First-principles data

Compound	Symmetry	Case	experimental value	Functional	Remark	Result
Sc₂TiN₂ (scandium titanium nitride)	R3̄m, #166	-	-	PET-MAD-S 1.6 (machine-learned potential)	-	stiffness matrix element C44 30.91 GPa; Poisson's ratio from the Hill-averaged bulk and shear moduli 0.277
YAlO₃ (yttrium aluminum oxide)	R3̄c, #167	+2.4% biaxial strain in the (0001) plane	unstrained YAlO3 (P63/mmc): volume = 12.34 Å³/atom (diffraction)	HSE06 hybrid DFT	-	average volume per atom 10.4 Å^3/atom
BaAg2Te2	P-3m1	-	-	r2SCAN meta-GGA	-	hole eff. mass (directional harmonic avg.) 0.256 m₀
MgZn₂CdTeSSe₂	Pm, #6	-	-	r²SCAN50+SOC	-	average volume per atom 25.4 Å^3/atom
In2MnCdF6	Fm-3m	on the lattice of In2MnZnF6	-	GGA-PBEsol	-	magnetic moment per atom 0.50 μB/atom
intermetallic NbCo	P4/mmm, #123	-	-	MACE-MPA-0 (machine-learned potential)	-	average volume per atom 14.3 Å^3/atom
Li2SiN2	I4/mmm	-	-	GGA-PBEsol	without LO-TO splitting	highest Γ-point phonon frequency 1253 1/cm
LaMn₂SbAs	Cmcm, #63	-	-	PET-OMat-S (machine-learned potential)	doubtful: it relaxed to a cell whose proportions differ from the given one's by over 8%	E_f -0.52 eV per atom